Simulation summary

| Formula | Space group | Case | Method | Remark | Computed direct gap Eg,dir [eV] | measured |
|---|---|---|---|---|---|---|
| SrGeF6 | Fm-3m | (001) surface, 12.6 Å film | DFT-HSE06 | - | 8.171 | - |
| Ga2BP3 | P3m1 | (11-20) surface, 5.4 Å film | DFT-HSE06 | - | 0.708 | - |
| HgZn4STe4 | No. 160 | - | DFT-r2SCAN | - | 0.251 | - |
| SbGaSe2Te | Pm | - | HSE06+D3 | - | 1.158 | - |
| BaZnO2 | No. 33 | (100) surface plane, 12.6-Å-thick slab | HISS | - | 3.513 | - |
| CaMgSi2P4 | No. 82 | (100) surface plane, 6.3-Å-thick slab | DFT-PBEsol | doubtful: the gap is so narrow that the bands may be crossed or inverted | 0.260 | - |
| RbIF | - | (101)-oriented film, around 8 Å in thickness, indices relative to the ordered structure's axes | HISS | - | 3.107 | - |
| Ga2Te5 | No. 36 | freestanding sheet, 2 layers thick | HSE12s | - | 1.432 | Ga2Te5 (I4/m): smallest direct gap = 1.36 eV (film, optical absorption corrected for scattering) |
| Pb4SnSe4Te | No. 166 | (11-20) surface plane, 6.5-Å-thick slab | DFT-r2SCAN | doubtful: the gap is so narrow that the bands may be crossed or inverted | 0.151 | bulk Pb4SnSe4Te (alloy, Fm-3m): band gap = 0.14 eV (300 K, handbook value) |
| InAl4PAs4 | No. 8 | (010) surface plane, 4.0-Å-thick slab | DFT-HSE06 | - | 2.792 | - |
| Mg2CdZn2S5 | I-4m2 | (100) surface, 7.8 Å film | AM05 | - | 2.650 | - |
| ScAgP2Se6 | No. 163 | freestanding sheet, 2 layers thick | HISS | - | 3.074 | - |